Simulation summary

Cu₂MgGeSe₄ [#82] by PET-OMAD-S (machine-learned potential) => Hill-averaged shear modulus G_H 22.83 GPa, Hill Young's modulus E_H 60.98 GPa, elastic stiffness coefficient c11 79.36 GPa, elastic stiffness coefficient c12 51.43 GPa, elastic stiffness coefficient c13 52.77 GPa, elastic stiffness coefficient c33 82.90 GPa
NbV5 [Cmmm], -0.5% biaxial strain in the (001) plane by HSE06 => computed band-gap energy 0.00 eV
PuRh3 [Pm-3m], +1.2% biaxial strain in the (111) plane by r²SCAN => average volume per atom 15.8 Å³/atom; vs measured: unstrained PuRh3 (Pm-3m): volume = 16.51 Å³/atom (diffraction)
TaNbN [P4/nmm] by GGA-PBEsol => bulk modulus B 276 GPa
YScO₃ [#31] by optB86b-vdW => computed smallest valence-to-conduction band gap at the same k-point 2.314 eV
ScCd₂Zn [#225] by r²SCAN => elastic stiffness coefficient c44 46.02 GPa, polycrystalline Poisson's ratio ν (Hill average) 0.349, longitudinal wave velocity of the polycrystalline aggregate 3.917 km s⁻¹, shear sound speed (polycrystalline) 1.885 km s⁻¹, θ_D from the mean sound velocity 236.1 K
V5Pd2 [I4/mmm] by GGA-PBEsol => ΔH_f -0.16 eV atom⁻¹
BeCu₂SiS₄ [#39] by PET-OMAD-S (machine-learned potential) => Hill-averaged shear modulus G_H 42.04 GPa, Hill Young's modulus E_H 109.5 GPa, highest Γ-point phonon frequency of the simulation cell 572.4 cm-1, energy relative to the I4̄2m ordering -14.89 meV/atom, polycrystalline Poisson's ratio ν (Hill average) 0.302, longitudinal wave velocity of the polycrystalline aggregate 6.304 km s⁻¹
WTi2O6 [P-31m] by TM => R at 589 nm 4.206 %, refractive index n (λ = 589 nm) 1.420, extinction coefficient κ (λ = 589 nm) 0.270, refractive index n (λ = 193 nm) 1.751, extinction coefficient κ (λ = 193 nm) 0.966
NbO [I-4m2] by GGA-PBEsol => average volume per atom 12.4 Å³/atom; vs measured: NbO (Pm-3m): volume = 12.44 Å³/atom (diffraction)
Ti2Mo5 [R-3m] by RPA@r2SCAN => ΔH_f -0.11 eV atom⁻¹
YAgSn [#186] by rSCAN => computed band-gap energy 0.00 eV
Pd2PtFe5 [Cmmm] by PET-OMat-S (machine-learned potential) => average volume per atom 13.4 Å³/atom
Pt₃CuZn₄ [#63] by PET-OMat-S (machine-learned potential) => bulk modulus B 156 GPa
SrBi₂O₆ [#162] by LDA => computed smallest valence-to-conduction band gap at the same k-point 1.550 eV
SrBiSeS [#160] by PET-OMat-S (machine-learned potential) => elastic stiffness coefficient c11 45.32 GPa, elastic stiffness coefficient c12 81.02 GPa, elastic stiffness coefficient c13 33.00 GPa, elastic stiffness coefficient c33 48.86 GPa, elastic stiffness coefficient c44 12.17 GPa